Crystal; Space group; Method; Remark; Formation energy [eV/atom]; lab value
Mg3Zn2S3Se2; R3m; DFT (PBEsol); -; -1.1; -
PtCdPb; Imma; PET-OMat-S (machine-learned potential); -; -0.2; -
WReS2Se2; P-6m2; r2SCAN+D3(BJ); -; -0.5; -
BaZrO2Se; P4/mmm; SCAN; -; -2.8; -
AuSn; R-3m; DFT (PBEsol); -; -0.2; AuSn (P63/mmc): formation enthalpy = -30.5 kJ/mol (at 273 K, by metal solution calorimetry)
CaAl2HfO6; Imm2; DFT (PBE); -; -3.1; -
Li2ScVRh4; R-3m; PET-OMat-S (machine-learned potential); -; -0.5; -
Cu4Ti3Al; Im-3m; MACE-MPA-0 (machine-learned potential); -; -0.1; -
ordered RbTa0.5Nb0.5O3; Pmm2; DFT (PBEsol); -; -2.6; -
SnSrTi2O6; P4mm; LAK; doubtful: it includes the strain energy of another functional's geometry; -3.0; -
Al3P2As; Imm2; DFT (PBEsol); -; -0.5; -
Cu2AgSn; Fm-3m; SevenNet-l3i5 (machine-learned potential); -; 0.0; -